Calculated properties

Compound  Space group  Theory  Volume [A^3/atom]  experiment
K<sub>2</sub>Sn<sub>2</sub>O<sub>3</sub>  No. 8  DFT-PBEsol  21.1  K2Sn2O3 (R-3m): volume = 21.28 Å³/atom (diffraction)
Ge<sub>2</sub>TeSe  No. 160  rev-vdW-DF2  25.4  -